First-principles data

Within PBE+U, monoclinic Cu4Mn3O8V in C2/m, no. 12 is found to have a volume of 11.0 Å³ per atom.
HfTiO4 in P-4m2 was studied in LDA+U, where its volume equals 10.1 Å³ per atom.
Within PBE+D3(BJ), trigonal P2PbSi in P3m1, no. 156 (+1.6% isotropic strain within the (0001) plane) is found to have a volume of 26.1 Å³ per atom.
MgCdHg2Te4 in Pmm2 (+0.75% uniaxial strain along [001]) was studied in PBE, where its volume equals 36.1 Å³ per atom.
orthorhombic As2Ga3P in Imm2, no. 44 was studied in PET-OMAD-S (machine-learned potential), where its volume equals 21.8 Å³ per atom.
In experiments on GdMg2 (Fd-3m), the volume is 26.04 Å³/atom (diffraction). C15 GdMg2 was studied in PBEsol, where its volume equals 25.6 Å³ per atom.
rhombohedral CHfSiV in R3m, no. 160 (under an applied pressure of 20 GPa) was studied in CHGNet 0.3.0 (machine-learned potential), where its volume equals 12.3 Å³ per atom.
Within PBE+U, rhombohedral CaF6NiRb2 in R-3m, no. 166 is found to have a volume of 17.1 Å³ per atom.
rhombohedral HfSe8Sn3 in R-3m, no. 166 was studied in MACE-MPA-0 (machine-learned potential), where its volume equals 28.1 Å³ per atom.
rhombohedral C3Hf2NNb2 in R3m, no. 160 was studied in LDA, where its volume equals 11.2 Å³ per atom.
antiperovskite CInMn3 in Pm-3m, no. 221 was studied in PBE, where its volume equals 12.3 Å³ per atom.
Measurements on LiAlO2 (P41212) find a volume of 10.52 Å³/atom (diffraction). Within r²SCAN, alpha-lithium aluminum oxide in R-3m, no. 166 is found to have a volume of 8.0 Å³ per atom.
Measurements on unstrained AlNi (Pm-3m) find a volume of 11.96 Å³/atom (diffraction). rhombohedral AlNi in R-3m, no. 166 (+4.5% isotropic strain within the (0001) plane) was studied in PET-MAD-S 1.6 (machine-learned potential), where its volume equals 13.0 Å³ per atom.
Within MACE-MPA-0 (machine-learned potential), tetragonal CaO6SrTiZr in P-42c, no. 112 is found to have a volume of 12.9 Å³ per atom.
Na4RuIrO6 in C2 (+1.5% uniaxial strain along [100]) was studied in MACE-MPA-0+D3(BJ) (machine-learned potential), where its volume equals 11.4 Å³ per atom.
Within PBE+D3(BJ), Ca2P in R-3m is found to have a volume of 32.7 Å³ per atom.